Simulation summary

At the GFN1-xTB (tight binding) level, B3 beryllium selenide shows a cell volume per atom of 17.0 Å³/atom.
At the PBE+D3(BJ) level, a substitutional As impurity in trigonal selenium (1 of 27 replaced) shows a substitutional energy of 0.24 eV.
According to optB88-vdW, a neutral Pb vacancy in ScPb2NbO6 in Amm2 (30-atom cell) has a calculated maximum gap around the Fermi energy of 2.808 eV and a calculated energy gap between occupied and unoccupied states of 0.000 eV. Measurements on undoped ScPb2NbO6 (alloy, Pm-3m) find a band gap of 3.2 eV (optical absorption edge).
According to PET-OMat-S (machine-learned potential), Ti3Cr3S in #8 (remark: without LO-TO splitting) has an ω_max(Γ) of 440 cm-1.
At the DFT (LDA) level, the (101) face of CoSn2 (cobalt distannide) in #140 (thickness t = 10.2 Å) shows an average DOS within approximately ±0.2 eV of the Fermi level of 0.746 states/eV per atom.
At the DFT-PBEsol level, a neutral vacancy on the O sublattice (next to 1 Cu and 3 Zn) in CuZnO2 in #156 (36-atom cell, μ_i = μ_i(pure element)) shows an energy of formation of 2.79 eV.
According to DFT-PBEsol, Cd2MnS3 in #44 has a cell volume per atom of 23.3 Å³/atom.
According to SCAN, BaCaLi2Zn2 in #38 (remark: doubtful: it includes the strain energy of another functional's geometry) has an E_f of -0.10 eV atom⁻¹.
At the DFT-PBEsol level, BAlNP in #160 shows a calculated band gap of 0.62 eV.
According to rev-vdW-DF2, a sheet of γ-GaSe in R3m (3 layers) has an energy of cleavage of 0.26 J m⁻².
At the DFT-PBEsol level, rutile titanium dioxide shows a cell volume per atom of 10.4 Å³/atom. Measurements on it find a volume of 10.39 Å³/atom (diffraction).
At the DFT-r2SCAN level, CdInGaSe4 in #82 (remark: doubtful: it includes the strain energy of another functional's geometry) shows an E_f of -0.73 eV atom⁻¹.
At the DFT-PBEsol level, a neutral O vacancy (next to 1 Mg, 2 Si and 1 Zn) in MgZnSiO4 in Imma (28-atom cell, from the pure elements) shows an energy of formation of 5.71 eV.
At the DFT-PBEsol level, a neutral vacancy on the In sublattice in In4P3Sb in #215 (32-atom cell, μ_i = μ_i(pure element)) shows an energy of formation of 2.51 eV.
At the DFT-PBEsol level, the (110) surface of ZnTe in F-43m (13.1 Å film) shows a calculated min. direct gap of 1.646 eV. In the lab, bulk ZnTe (F-43m) shows a band gap of 2.39 eV (2 K).
At the DFT (LDA) level, a free-standing 2D crystal of TiSnSe4 in #10 (thickness of 4 layers) shows an energy of cleavage of 0.30 J m⁻².
According to DFT-PBE, Li2AgSb(100) surface in #63 (thickness t = 4.0 Å) has an ionization potential of 2.97 eV.
At the RPBE level, rock-salt hafnium nitride(001) surface (thickness t = 11.3 Å) shows a workfunction of 2.15 eV. As measured, HfN (Fm-3m) has a work function of 3.7 eV.
According to DFT-PBEsol, PtAs2 (platinum diarsenide) in #12 has an E_f of -0.15 eV atom⁻¹. In the lab, PtAs2 (Pa-3) shows a formation enthalpy of -175.7 kJ/mol, or -0.6071 eV/atom (powder, 298 K, torsion effusion decomposition pressures).
At the DFT-r2SCAN level, zircon thorium germanate(100) surface (thickness t = 10.9 Å) shows an E_surf of 0.86 J m⁻².
At the DFT-PBE level, Hf2ZrW3N6 in #174 shows an average DOS within approximately ±0.4 eV of the Fermi level of 0.118 states/eV per atom.
According to DFT-PBEsol, a Si-for-Al substitution in AlBNSb in #160 (1 of 7 replaced) has an average DOS within approximately ±0.4 eV of the Fermi level of 0.187 states/eV per atom.
At the DFT-PBE level, HfTiN2(010) surface in #59 (thickness t = 8.8 Å) shows a workfunction of 2.38 eV.
At the PBE+D3(BJ) level, BiAsN2F2 in #15 shows a mean interlayer spacing ⟨d⟩ of 6.081 Å.